{"formula": "MnGaSn", "sg": "I4mm, no. 107", "xc": "DFT-HSE06", "remark": "not the ground state", "net magnetic moment μ [μB per atom]": 1.1}
{"formula": "CoIrPt8", "sg": "P4/m, no. 83", "xc": "revTPSS", "net magnetic moment μ [μB per atom]": 0.4}
{"formula": "1T-MnSe2", "sg": "P-3m1", "case": "+2.25% biaxial strain in the (0001) plane", "xc": "DFT (LDA)", "net magnetic moment μ [μB per atom]": 1.0, "observed": "MnSe2 (P-3m1): saturation moment per atom = 1.3 μB (monolayer, film, approximate, MBE-grown on GaSe-seeded GaAs)"}
{"formula": "Ta2WVS8", "sg": "Pmm2", "xc": "HISS", "net magnetic moment μ [μB per atom]": 0.2}
{"formula": "Heusler FeCo2Ge", "case": "uniaxial strain ε = +0.8% along [111]", "xc": "MS0", "net magnetic moment μ [μB per atom]": 1.5, "observed": "unstrained FeCo2Ge (L2_1, Fm-3m): saturation moment per atom = 1.43 μB"}
{"formula": "InMnVBr6", "sg": "P312, no. 149", "xc": "HISS", "net magnetic moment μ [μB per atom]": 0.8}
{"formula": "ZrMn3CoCu", "sg": "R3m, no. 160", "xc": "DFT-r2SCAN", "remark": "doubtful: it relaxed to a cell whose proportions differ from the given one's by over 8%", "net magnetic moment μ [μB per atom]": 1.8}
{"formula": "BaFeO3", "sg": "Pm-3m, no. 221", "case": "under biaxial strain of -0.75% in the (001) plane", "xc": "BEEF-vdW", "net magnetic moment μ [μB per atom]": 0.7, "observed": "unstrained BaFeO3 (cubic perovskite, Pm-3m): saturation moment per atom = 0.7 μB (powder, in a saturating field, magnetisation)"}